Calculations on substitutional indium on the silicon site in wurtzite SiC (-0.75% biaxial strain in the (0001) plane, 1/18 doping) with PBEsol (remark: doubtful) yield a substitution energy of 4.4 eV.
With HSE06, we obtain for a 2D slab of 2H-WTe2 (number of layers: 3) a theoretical VBM–CBM gap of 1.4 eV. Experiment gives WTe2 (1T' monolayer, Pmn21) a band gap of 0.06 eV (monolayer, film, ARPES).
With rev-vdW-DF2, we obtain for a (110)-oriented surface of zinc-blende InSb (9.2 Å slab) an electron affinity (EA) of 4.1 eV. In experiments on it, the electron affinity is 4.59 eV (single crystal, (110) face, photoelectric threshold minus gap).
With PET-OMat-S (machine-learned potential), we obtain for substitutional aluminum on the cadmium site in Cd1 Hg1 Se1 Te1 (space group R3m, rhombohedral) (1/7 substitution) a substitution energy of 0.0 eV.
Calculations on a 2D slab of Fe1 P1 S3 with PBEsol yield a largest on-site spin moment of 2.657 Bohr magnetons.
With LDA, we obtain for Al1 B2 N3 (space group Cmc2_1, orthorhombic) (remark: doubtful: it includes the strain energy of another functional's geometry) a ΔH_mix relative to AlN (P63mc) and BN (P63mc) of 148.6 meV per atom.
With TPSS, we obtain for the (001) surface of rutile HfO2 (space group P42/mnm) (8.0 Å film) a valence band maximum below the vacuum level of 5.2 eV.
Calculations on Sc2PtCdZn2 intermetallic (space group Amm2, orthorhombic) with PBE+rVV10L yield a density of states within about 0.4 eV of the Fermi energy of 0.747 states/eV per atom.